Simulation summary

Within PW91, Hf6CoNi3Si6 in Cm (+1.5% biaxial strain parallel to (001)) is found to have a density of electronic states g(E) within roughly 0.4 eV on either side of the Fermi level of 0.523 states/eV per atom.
Within PW91, KLiBi2O6 in R3 is found to have a calculated lowest direct bandgap of 0.359 eV.
2H-WSe2 (+1.5% biaxial strain parallel to (0001)) was studied in GFN1-xTB (tight binding), where its average volume per atom equals 19.3 A^3/atom. As measured, unstrained WSe2 (P63/mmc) has a volume of 20.15 Å³/atom (diffraction).
Within SevenNet-0 (machine-learned potential), PbTi2HfS6 in P4/mmm (remark: doubtful: it relaxed to a cell whose proportions differ from the given one's by over 8%) is found to have an average volume per atom of 19.9 A^3/atom.
Within GW (G₀W₀@LDA), tetragonal BaTiO3 in P4mm (+3% biaxial strain in the (100) plane, other dimensions held) is found to have a calculated lowest direct bandgap of 3.920 eV. In the lab, unstrained BaTiO3 (tetragonal, P4mm) shows a smallest direct gap of 3.05 eV (single crystal, 298 K, from k^2 extrapolation, optical absorption edge).
CdTa2O6 in P42/mnm (fixed MgTa2O6 cell) was studied in hybrid DFT (HSE06), where its calculated bandgap equals 4.59 eV.
Within DFT-PBEsol, HfZr2SnO8 in I-4 is found to have a mass per unit volume of 7.524 g/cm^3, an average nearest-neighbour interatomic distance of 2.035 Å, a cell parameter a of 5.067 Å, a unit-cell parameter c of 10.45 Å and a mean Sn-site bond distance (CN = 4) of 1.987 Å.
Within LDA (VWN), MgZnO2 in P3m1 (remark: doubtful: it includes the strain energy of another functional's geometry) is found to have an energy per atom referenced to the Cm structure of 1.49 meV/atom.